Simulation summary

rev-vdW-DF2 gives Be1 F4 Ge1 (Pnma) an enthalpy of formation of -2.8 eV atom⁻¹.
GGA-PBE predicts that ordered Hf$_{0.5}$Ti$_{0.5}$Si (Pmmm) has an enthalpy of formation of -0.5 eV atom⁻¹.
DFT-LDA gives GaBP2 (P-6m2) an enthalpy of formation of 0.6 eV atom⁻¹.
PET-OMAD-S (machine-learned potential) gives In4GaAlAs6 (P3m1) an enthalpy of formation of -0.2 eV atom⁻¹.
PBE+U gives Fe1 O6 Rh3 (Cmmm) an enthalpy of formation of -1.3 eV atom⁻¹.
As measured, CaTiO3 (Pnma) has a formation enthalpy of -1660.6 kJ/mol, or -3.4422 eV/atom (298 K). DFT-LDA gives CaTiO3 (P4mm) (remark: doubtful: it relaxed to a cell whose proportions differ from the given one's by over 8%) an enthalpy of formation of -3.5 eV atom⁻¹.
PET-OMat-S (machine-learned potential) predicts that Hg3 Pb3 Se8 Zn2 (Cmm2) has an enthalpy of formation of -0.4 eV atom⁻¹.
revPBE+D3(BJ) predicts that Ag5 In3 Sn4 (Pmm2) (remark: doubtful: it includes the strain energy of another functional's geometry) has an enthalpy of formation of 0.0 eV atom⁻¹.
GGA-PBEsol gives Hg3 Se1 Te2 (I$\bar{4}$m2) an enthalpy of formation of -0.2 eV atom⁻¹.
PET-OMAD-S (machine-learned potential) predicts that Ga1 N3 Sc2 (C2/m) has an enthalpy of formation of -1.4 eV atom⁻¹.
MACE-MPA-0 (machine-learned potential) predicts that Ni3 Sn2 Zn3 (Pmm2) has an enthalpy of formation of -0.1 eV atom⁻¹.
RPBE predicts that W3MnCo4P4 (Pm) (remark: doubtful: it includes the strain energy of another functional's geometry) has an enthalpy of formation of -0.4 eV atom⁻¹.
GGA-PBE predicts that As2 Ga3 P1 (Imm2) has an enthalpy of formation of -0.4 eV atom⁻¹.
GGA-PBE gives Br1 Mn2 P1 (P3m1) (remark: not the ground state; doubtful: it includes the strain energy of another functional's geometry) an enthalpy of formation of 0.0 eV atom⁻¹.
Measurements on O5 Ta2 (β, orthorhombic) find a formation enthalpy of -2047.3 kJ/mol. GGA-PBE predicts that O5 Ta2 (Cmmm) (remark: doubtful: it includes the strain energy of another functional's geometry) has an enthalpy of formation of -2.8 eV atom⁻¹.
GGA-PBEsol gives Ca2ScNbO6 (Pmm2) an enthalpy of formation of -3.1 eV atom⁻¹.
GGA-PBE gives Pb4 S1 Se2 Te1 (C2/m) (remark: doubtful: it includes the strain energy of another functional's geometry) an enthalpy of formation of -0.5 eV atom⁻¹.
r²SCAN predicts that ordered Hf$_{0.25}$Ti$_{0.75}$O$_2$ (Cm) (remark: doubtful: it includes the strain energy of another functional's geometry) has an enthalpy of formation of -3.4 eV atom⁻¹.
GGA-PBEsol gives Al1 Ga1 N1 P1 (P3m1) an enthalpy of formation of -0.4 eV atom⁻¹.
PBE+D3(BJ) gives tetragonal PbVO$_3$ (spins ferromagnetic) an enthalpy of formation of -1.9 eV atom⁻¹.
GGA-PBEsol predicts that Mo1 N5 Ti4 (R$\bar{3}$m) has an enthalpy of formation of -1.6 eV atom⁻¹.
PET-OMAD-S (machine-learned potential) predicts that InGa6Sb7 (R3m) has an enthalpy of formation of -0.1 eV atom⁻¹.
DFT-LDA predicts that In2 Mn1 O6 Ti1 (P$\bar{6}$m2) has an enthalpy of formation of -2.2 eV atom⁻¹.
r²SCAN predicts that ordered W$_{0.5}$Mo$_{0.5}$O$_3$ (P4mm) (remark: doubtful: it includes the strain energy of another functional's geometry) has an enthalpy of formation of -2.2 eV atom⁻¹.
GGA-PBE predicts that Cd2 Cr1 Ge2 (Imm2) (remark: doubtful: it includes the strain energy of another functional's geometry) has an enthalpy of formation of 0.4 eV atom⁻¹.
GGA-PBE gives Ba3 F8 Pb1 (Pm$\bar{3}$m) an enthalpy of formation of -3.5 eV atom⁻¹.
SevenNet-l3i5+D3(BJ) (machine-learned potential) gives F5 Li2 O1 Sb1 (P3$_1$) an enthalpy of formation of -2.5 eV atom⁻¹.
GGA-PBE predicts that Ti2CO (P-6m2) has an enthalpy of formation of -1.5 eV atom⁻¹.
When Pt3Sn (Pm-3m) is measured, the formation enthalpy is -200.8 kJ/mol (298 K, direct calorimetry). SevenNet-l3i5 (machine-learned potential) predicts that L12 Pt$_3$Sn (Pm$\bar{3}$m) has an enthalpy of formation of -0.4 eV atom⁻¹.
MACE-MPA-0 (machine-learned potential) gives ordered Mg$_{0.75}$Zn$_{0.25}$O (C2/c) an enthalpy of formation of -2.5 eV atom⁻¹.
GGA-PBE gives Co10NiPd (P3m1) an enthalpy of formation of 0.0 eV atom⁻¹.
MACE-MPA-0 (machine-learned potential) predicts that CdSnO2 (P4mm) (remark: doubtful: it includes the strain energy of another functional's geometry) has an enthalpy of formation of -1.1 eV atom⁻¹.